Compound, Symmetry, Case, Functional, Remark, Result, expt.
Sc4RhPd2Ga, "R-3m, #166", -, hybrid DFT (HSE06), -, DOS within ~0.2 eV of E_F 0.365 states/eV per atom, -
LaRh2B2N, "I4/mmm, #139", "O dopant on a N site, 1/5 substitution", DFT (r2SCAN), -, substitutional energy -1.60 eV, -
Ga6NP2As3, Pm, "C substituting for N, 1 in 4", r2SCAN+rVV10, -, substitutional energy 1.65 eV, -
VMoTaO6, P-421m, -, MACE-MPA-0 (machine-learned potential), doubtful: it relaxed to a cell whose proportions differ from the given one's by over 8%; without LO-TO splitting, ω_max(Γ) 822 cm-1, -
Ga5Al3P8, "Pmm2, #25", "neutral P vacancy (site 2 of 5), 32-atom supercell", mBEEF, "doubtful: the moment doesn't fit the electron count, so bands are partly filled on this k-mesh", computed largest energy gap near the Fermi level 0.600 eV; computed energy of the lowest unoccupied state relative to the highest occupied state 0.000 eV, -
ferruccite (NaBF4), -, "(100) slab, film thickness 10.2 Å", DFT (r2SCAN), -, mean nearest-neighbour distance 1.547 Å; vertical distance between the film's topmost and bottommost nuclei 8.940 Å; minimum atomic pair distance r_min 1.382 Å, -
SiC, "C2, #5", "Ge dopant on a Si site (site 2 of 3), 1/15 substitution", DFT (LDA), doubtful: it includes the strain energy of another functional's geometry, substitutional energy 0.86 eV, -
Sr2Ca3Zn2, "P-1, #2", "neutral Sr antisite on the Ca site (3-fold site), 35-atom supercell, referenced to the pure elements", hybrid DFT (HSE06), doubtful: it includes the strain energy of another functional's geometry, formation enthalpy 0.15 eV, -
HfTi3Pd2, P4mm, -, SevenNet-l3i5 (machine-learned potential), without LO-TO splitting, ω_max(Γ) 245 cm-1, -
Nb2S9, "P-1, #2", "Te dopant on a S site (site 5 of 9), dopant: Te, 5.56%", PBEsol+DMFT, -, largest long-lived d-shell local moment in the paramagnetic state 0.043 μB; maximum instantaneous local moment of a d shell 1.643 μB, -
Cu2Ti3O8, C2/m, -, DFT (r2SCAN), not the ground state, computed largest energy gap near the Fermi level 0.863 eV; computed energy of the lowest unoccupied state relative to the highest occupied state 0.863 eV, -
LaScNiS3, "P21/m, #11", "P dopant on a S site (4-fold site), 1/12 substitution", r2SCAN+rVV10, -, substitutional energy 1.05 eV, -
HgB2C8N8, "P-3m1, #164", -, HSE06+D3, -, computed minimum vertical band gap 6.500 eV, -
LaYRu2Si2, "P4mm, #99", "Zr dopant on an Y site, 1/4 substitution", DFT (r2SCAN), doubtful: it includes the strain energy of another functional's geometry, substitutional energy 0.46 eV, -
Mg4PdBi, -, "(001) thin film, ~10 Å thick, indexed on the ordered crystal's axes", hybrid DFT (HSE06), -, computed band gap 0.00 eV, -
LaScO3 (11-20), "P-6m2, #187", film thickness 14.8 Å, DFT-PBEsol, -, computed minimum vertical band gap 1.421 eV, bulk LaScO3 (Pnma): band gap = 6.0 eV (onset of optical conductivity)